Experimentally, unstrained TaN (P-6m2) has a = 2.94, c = 2.89 Å (single crystal, single-crystal XRD). Experimentally, unstrained TaN (phase not stated) has a density of 14.4 g/cm³. At the DFT-r2SCAN level, theta-tantalum mononitride [P-6m2, No. 187] ([0001] axis strained uniaxially by +3%) shows a cell parameter a of 2.922 Å, a c of 2.971 Å, a density of 14.73 g/cm³, an avg. NN distance rNN of 2.248 Å, a shortest Ta–neighbor distance in the first coordination shell of 2.248 Å and a maximum first-shell bond length around tantalum of 2.248 Å.
At the DFT-PBEsol level, AlBN2 [R3m] shows a cell parameter a of 2.847 Å, a c of 14.02 Å, a density of 3.330 g/cm³ and an avg. NN distance rNN of 1.642 Å.